r2SCAN run on AgCrSnSe₃ [Cmcm] finished: mean Bader charge (Ag) = 0.20 e, mean Bader charge (Cr) = 1.28 e, mean Bader charge (Sn) = 0.93 e, mean Bader charge (Se) = -0.80 e
r2SCAN run on Sr₃Ir₄Si₄ [Immm], 193Ir nuclear gamma resonance (NGR) spectrum finished: mean isomer shift against Ir metal = 0.69 mm/s
r2SCAN run on Fe₂TiAl [P4/mmm] finished: unscreened plasma energy of free electrons = 4.41 eV, least unscreened plasma energy over polarisations = 3.85 eV, lowest plasmon = 17.86 eV, sunlight absorbed by an opaque piece = 45 %, daylight through a 10 nm film = 23 %, width of hyperbolic range = 0.00 eV
r2SCAN+rVV10 run on BaHgS2 [Pmc21] finished: volume = 28 Å³ per atom [measured: volume = 27.86 Å³/atom (296 K, diffraction)]
r2SCAN run on Yb₂Pd(BO₃)₂ [P-1] finished: plasma frequency = 0.15 eV, rms Fermi velocity = 0.08 ×10⁵ m/s, resistivity times mean free path = 196 ×10⁻¹⁶ Ω m², lowest plasma frequency = 0.05 eV, highest plasma frequency = 0.25 eV, resistivity times mean free path along best axis = 74.3 ×10⁻¹⁶ Ω m²
r2SCAN run on ZnSeO4 [Pnma] finished: mean Bader basin volume (Zn) = 9.1 Å³, mean Bader basin volume (Se) = 8.1 Å³, mean Bader basin volume (O) = 14.4 Å³
r2SCAN run on CuAg₂ [I4/mmm] finished: electrons per atom (filled shells, Cu 3d) = 9.8, band centre from the Fermi level (filled shells, Cu 3d) = -2.70 eV, electrons per atom (filled shells, Ag 4d) = 9.9, band centre from the Fermi level (filled shells, Ag 4d) = -4.90 eV
r2SCAN run on MnAuGa [P-6m2] finished: elastic constant (C11) = 192 GPa, elastic constant (C12) = 127 GPa, elastic constant (C13) = 52.3 GPa, elastic constant (C33) = 131 GPa, elastic constant (C44) = 26.0 GPa
r2SCAN+U run on β-RbMnCl₃·2H₂O finished: mean Bader charge (Rb) = 0.88 e, mean Bader charge (Mn) = 1.52 e, mean Bader charge (O) = -1.26 e, mean Bader charge (H) = 0.62 e, mean Bader charge (Cl) = -0.78 e
r2SCAN+U shifted to the HSE06 gap run on La₂CoSnO₆ [C2/m] finished: refractive index at long wavelengths = 2.07, electronic permittivity = 4.29, refractive index at 589 nm = 2.11, birefringence at long wavelengths = 0.061, birefringence at 589 nm = 0.065, Abbe number = 35
r2SCAN run on CuAgAuZn₂ [Cmcm] finished: colour CIELAB (L*) = 87, colour CIELAB (a*) = 6, colour CIELAB (b*) = 7, colour CIELAB (C*) = 9
r2SCAN run on VCrRh [P4/nmm] finished: mean interband ε2 from 800 to 2500 nm = 46
r2SCAN+rVV10 run on KNa4I5 [Immm] finished: mean electron effective mass = 0.30 electron masses
HSE06 run on Am₃TaO₆ [P2₁/c] finished: computed least direct gap = 0.96 eV
r2SCAN run on PbTi₃O₇ [P2₁/m] finished: hole mass (along b) = 0.94 m_e, hole mass (along a) = 1.7 m_e
r2SCAN+rVV10 run on In2Sn2S5 [C2/m] finished: hole mass (at 7° from a) = 0.51 m_e, hole mass (along b) = 0.88 m_e, hole mass (at 7° from the normal to the ab plane) = 3.4 m_e